According to PBE, KNaZn2F6 [Fm-3m] (at 9 GPa) (remark: without LO-TO splitting) has a highest-frequency Γ mode without LO–TO splitting of 608 1/cm.

According to SevenNet-0 (machine-learned potential), Sr<sub>2</sub>CaO<sub>3</sub> [P-3m1] (-2.4% biaxial strain in the (0001) plane) (remark: without LO-TO splitting) has a highest-frequency Γ mode without LO–TO splitting of 439 1/cm.

As measured, ZnGeN2 (Pna21) has a highest zone-centre phonon of 785.9 cm⁻¹ (single crystal, polarized micro-Raman). At the LDA level, ZnGeN<sub>2</sub> [P3m1] (remark: without LO-TO splitting) shows a highest-frequency Γ mode without LO–TO splitting of 787 1/cm.

At the MACE-MPA-0+D3(BJ) (machine-learned potential) level, PbTiO<sub>2</sub>Te [P4/mmm] (remark: without LO-TO splitting) shows a highest-frequency Γ mode without LO–TO splitting of 316 1/cm.

According to PBEsol, GePb<sub>4</sub> [R-3m] (remark: without LO-TO splitting) has a highest-frequency Γ mode without LO–TO splitting of 161 1/cm.

At the PBEsol level, InGa4As5 [I-4m2] (remark: without LO-TO splitting) shows a highest-frequency Γ mode without LO–TO splitting of 268 1/cm.

At the PBE level, HgZn [P-6m2] (remark: without LO-TO splitting) shows a highest-frequency Γ mode without LO–TO splitting of 151 1/cm.

At the PBEsol level, NiAl2 [Fm-3m] (on the lattice of RhAl2) (remark: without LO-TO splitting) shows a highest-frequency Γ mode without LO–TO splitting of 264 1/cm.

According to SevenNet-l3i5 (machine-learned potential), ThNi2Ge2 [I4/mmm] (+1.5% biaxial strain in the (001) plane, other dimensions held) (remark: without LO-TO splitting) has a highest-frequency Γ mode without LO–TO splitting of 215 1/cm.

According to PET-OMAD-S (machine-learned potential), TiNb<sub>2</sub>Si<sub>6</sub> [C222] (remark: without LO-TO splitting) has a highest-frequency Γ mode without LO–TO splitting of 384 1/cm.

At the LDA level, CaMg<sub>2</sub>Bi<sub>2</sub> [P-3m1] (+1.5% uniaxial strain along [0001]) (remark: without LO-TO splitting) shows a highest-frequency Γ mode without LO–TO splitting of 238 1/cm.

At the PET-OMat-S (machine-learned potential) level, TaMo [Pm-3m] (+5.4% shear strain between [001] and [110]) (remark: without LO-TO splitting) shows a highest-frequency Γ mode without LO–TO splitting of 227 1/cm.

According to PBEsol, InAlPAs [R3m] (remark: without LO-TO splitting) has a highest-frequency Γ mode without LO–TO splitting of 377 1/cm.

Experiment gives ZrTiO4 (alloy, Pbcn) a highest zone-centre phonon of 799 cm⁻¹ (Raman spectroscopy). According to PBEsol, ZrTiO<sub>4</sub> [R-3m] (remark: without LO-TO splitting) has a highest-frequency Γ mode without LO–TO splitting of 596 1/cm.

At the PBE level, Na<sub>2</sub>MgC<sub>2</sub>O<sub>6</sub> [R-3] (remark: without LO-TO splitting) shows a highest-frequency Γ mode without LO–TO splitting of 1405 1/cm.

In experiments on unstrained SnO2 (rutile, P42/mnm), the highest zone-centre phonon is 782 cm⁻¹ (single crystal, B2g). According to rigid-ion Morse (force field), cassiterite (SnO<sub>2</sub>) (-1% biaxial strain in the (001) plane) (remark: without LO-TO splitting) has a highest-frequency Γ mode without LO–TO splitting of 881 1/cm.